Simulation summary

| Formula | Space group | System | Functional | Remark | Result | experiment |
|---|---|---|---|---|---|---|
| TiHfZrTaSe8 | Cm, No. 8 | - | r2SCAN+D3(BJ) | - | volume 23.6 Å³ per atom | - |
| NbRuNiAl | F-43m, No. 216 | (110) slab, 4.3 Å thick film | PET-OMat-S (machine-learned potential) | - | surface energy 1.84 J/m² | - |
| La3Mn2Sb3O14 | R-3m | Cu substituting for Mn (8-fold site), 1 in 4 | HSE06 | - | theoretical widest gap near the Fermi level 1.414 eV; theoretical gap between filled and empty levels 0.369 eV; net spin moment of the cell 16 μB; largest spin moment on one atom 4.587 μB | - |
| SnSiO4 | Cmmm | V substituting for Sn, 1 in 4 | HISS | - | theoretical widest gap near the Fermi level 3.872 eV; theoretical gap between filled and empty levels 3.872 eV; net spin moment of the cell 1 μB; largest spin moment on one atom 0.870 μB | - |
| 1T-TiSe2 | - | Si(Ti) defect, site fraction 1/9 | HSEsol | - | density of states within about 0.4 eV of the Fermi level 0.124 states/eV per atom | - |
| YZnSn | P6_3/mmc, No. 194 | Lu(Y) defect (next to 6 Zn), site fraction 1/12 | r2SCAN+D3(BJ)-ATM+SOC | - | density of states within about 0.4 eV of the Fermi level 0.170 states/eV per atom | - |
| In3PAs2 | I-4m2, No. 119 | - | r2SCAN | - | energy of formation -0.38 eV per atom | - |
| UPd2Ga | Pnma, No. 62 | - | PBEsol | - | density of states within about 0.4 eV of the Fermi level 1.826 states/eV per atom; spin polarisation near the Fermi level 67.55 %; largest spin moment on one atom 1.939 μB | - |
| Sc2Ir2O7 | Fd-3m, No. 227 | vanadium at the iridium position, site fraction 1/8 | PBEsol | doubtful | substitution energy -4.75 eV | - |
| Ti2Rh | I4/mmm | (001) surface, 9.7 Å film | PBEsol | - | work function 4.16 eV | - |
| YScTe | P4/nmm, No. 129 | (100) slab, 8.4 Å thick film | r2SCAN+SOC | - | theoretical band gap 0.00 eV | - |
| K2NbCl2Br4 | C2/m, No. 12 | (001) slab, 11.8 Å thick film | r2SCAN | - | work function 4.24 eV | - |
| Cs2PdH4 | I4/mmm, No. 139 | - | PBEsol | - | energy of formation -0.32 eV per atom | - |
| La2Sn2O7 pyrochlore | - | C(O) defect (next to 2 Sn), site fraction 1/28 | HSE06 | - | substitution energy 8.10 eV | - |
| BaCaTe4 | P4/nbm, No. 125 | (100) slab, 10.3 Å thick film | HSE06 | - | theoretical band gap 1.70 eV | - |
| Zn2SnSiP4 | I-4, No. 82 | Se(P) defect, site fraction 1/16 | r2SCAN | - | lattice constant a 5.532 Å; lattice constant c 10.96 Å; mean distance from the doped site to its 4 nearest neighbours 2.557 Å; change in volume per atom 1.279 % | - |
| LuAg2O4 | I4_1/a, No. 88 | - | SevenNet-0 (machine-learned potential) | - | bulk modulus 119 GPa | - |
| Sr5Pb3F | Fmmm, No. 69 | N(F) defect, site fraction 1/4 | r2SCAN | - | lattice constant a 12.35 Å; lattice constant b 12.37 Å; lattice constant c 16.02 Å; mean distance from the doped site to its 4 nearest neighbours 2.363 Å; change in volume per atom 0.807 % | - |
| MgAlGaS2Se2 | P1, No. 1 | - | mBJ | - | hole mass (harmonic mean over directions) 1.853 m_e | - |
| Pb3CdSe3Te | R3m | neutral Te-on-Se antisite (site 1 of 3), 32-atom cell | DD-RSH-CAM | - | theoretical widest gap near the Fermi level 0.890 eV; theoretical gap between filled and empty levels 0.890 eV | - |
| AuAg3 | C2/m, No. 12 | neutral Vac(Ag) defect (next to 9 Ag and 3 Au), 36 atoms/cell | r2SCAN | - | mean outward shift of the defect site's first shell of neighbours -0.038 Å; largest shift of a host atom 0.059 Å | - |
| Ni4CuAl5 | P4/mmm, No. 123 | - | r2SCAN | - | density of states within about 0.2 eV of the Fermi level 0.360 states/eV per atom | - |
| Pt7Ni | Fm-3m, No. 225 | neutral O(i) defect, 32 atoms/cell | HISS | doubtful: the cells may be in different spin or electronic states, so their differences needn't come from the stated change | density of states within about 0.4 eV of the Fermi level 0.526 states/eV per atom; spin polarisation near the Fermi level -24.58 %; net spin moment of the cell 15.68 μB; largest spin moment on one atom 1.579 μB | - |
| Sn3O4 | P21/c | Si substituting for Sn (3-fold site), 1 in 12 | HSE12 | - | theoretical widest gap near the Fermi level 2.058 eV; theoretical gap between filled and empty levels 2.058 eV | Sn3O4 (P21/c): band gap = 2.61 eV (nanostructure, diffuse reflectance) |
| LaCuS2 | R-3m, No. 166 | - | r2SCAN | - | median energy of the optical transitions 5.818 eV | - |
| Nb5Mn4Ru | P4/mmm, No. 123 | (110) slab, 6.5 Å thick film | PBEsol | - | work function 4.57 eV | - |
| Sr3Ca5 | R-3m, No. 166 | neutral Vac(Sr) defect (next to 12 Sr), in the calcium-rich limit, using a cell of 32 atoms | r2SCAN | - | defect formation energy 1.06 eV | - |
| Fe3SnC | Pm-3m, No. 221 | - | PBEsol+DMFT | - | largest lasting moment of a d shell in the paramagnet 0.623 μB; largest instantaneous moment of a d shell 1.817 μB | - |
| rutile CrO2 | P4_2/mnm, No. 136 | (100) slab, 11.0 Å thick film | rev-vdW-DF2+U | - | net moment 0.67 μB per atom | - |
| Al2SiGeO6 | P31m, No. 157 | - | PBEsol | - | bulk modulus 144 GPa | - |
| V11W2 | R-3m | neutral V vacancy (6-fold site), 52-atom cell, W-rich | PBEsol | - | defect formation energy 2.35 eV | - |
| CrAl | P4/nmm | (100) surface, 11.9 Å film | HSEsol | doubtful: it includes the strain energy of another functional's geometry | surface energy 2.88 J/m² | - |